{"formula": "ZrPd4Pt4", "sg": "Cm", "xc": "r2SCAN+SOC", "formation energy from the elements [eV per atom]": -0.50}
{"formula": "Sn3PbSi2", "sg": "Imm2", "xc": "hybrid DFT (HSE06)", "formation energy from the elements [eV per atom]": 0.22}
{"formula": "D022 NbGa3", "case": "-0.8% uniaxial strain parallel to [001]", "xc": "DFT (r2SCAN)", "atomic volume [Å³ per atom]": 15.6, "measured": "unstrained NbGa3 (I4/mmm): volume = 15.65 Å³/atom (293 K, diffraction)"}
{"formula": "NaSr4B3N6", "sg": "Im-3m", "xc": "rVV10", "atomic volume [Å³ per atom]": 15.5, "measured": "volume = 15.48 Å³/atom (diffraction)"}
{"formula": "AuAs", "sg": "P-3m1", "xc": "hybrid DFT (HSE06)", "DOS within ~0.2 eV of E_F [states/eV per atom]": 0.335}
{"formula": "ScAl2Si", "sg": "Cmcm", "xc": "AM05", "formation energy from the elements [eV per atom]": -0.40}
{"formula": "MgCdHgZnO4", "sg": "Cm", "xc": "DFT (PBEsol)", "polycrystalline transverse sound velocity [km/s]": 1.812, "elastic-constant Debye temperature T_D [K]": 253.4}
{"formula": "Nb2Ru", "sg": "P-3m1", "case": "in the Hf2Ru lattice", "xc": "DFT (PBEsol)", "lowest optical-branch frequency at the BZ center (negative for an imaginary mode) [cm⁻¹]": 122.8}